At the r²SCAN level, PdSrZn4 in F-43m, No. 216 shows an average volume per atom of 17.1 Å^3/atom.
At the SevenNet-0 (machine-learned potential) level, In2La5LuN2 in I4/mmm, No. 139 shows an average volume per atom of 26.0 Å^3/atom.
According to LDA, CuAu-type GaInP2 has an average volume per atom of 22.2 Å^3/atom.
According to WC, Ge2C in I-4m2 has an average volume per atom of 15.1 Å^3/atom.
At the LAK level, RbNCO in R3m shows an average volume per atom of 22.1 Å^3/atom.
According to LDA, CGa4O4 in Cmc2_1, No. 36 has an average volume per atom of 13.4 Å^3/atom.
In the lab, unstrained CoSi2 (Fm-3m) shows a volume of 12.87 Å³/atom (diffraction). According to PBEsol, fluorite-type cobalt disilicide (-1% (111) biaxial strain) has an average volume per atom of 12.3 Å^3/atom.
At the r²SCAN level, AlInPSb in Pmm2, No. 25 shows an average volume per atom of 27.3 Å^3/atom.
According to optPBE-vdW, SSeSi in Cmmm, No. 65 (under 4 GPa pressure) has an average volume per atom of 22.1 Å^3/atom.
At the HISS level, CrIn4 in Im-3m, No. 229 shows an average volume per atom of 23.0 Å^3/atom.
At the PET-OMat-S+D3(BJ) (machine-learned potential) level, MnZn3Te4 in P-42m (-1.6% biaxial strain in the (110) plane) shows an average volume per atom of 28.2 Å^3/atom.
According to r²SCAN, CdZr2 in P6_3/mmc, No. 194 has an average volume per atom of 22.2 Å^3/atom.
As measured, unstrained SiC (R3m) has a volume of 10.36 Å³/atom (diffraction). According to r²SCAN, SiC (silicon carbide) in Imm2, No. 44 (+1.5% (001) biaxial strain) has an average volume per atom of 11.5 Å^3/atom.
Experimentally, SrSe (Fm-3m) has a volume of 30.23 Å³/atom (diffraction). At the mBEEF level, rock-salt SrSe in Fm-3m shows an average volume per atom of 31.4 Å^3/atom.
According to rev-vdW-DF2, Hf2PdSb3 in P-4m2, No. 115 has an average volume per atom of 22.0 Å^3/atom.
According to SevenNet-0 (machine-learned potential), Na2OPbTe in P4/mmm, No. 123 has an average volume per atom of 22.6 Å^3/atom.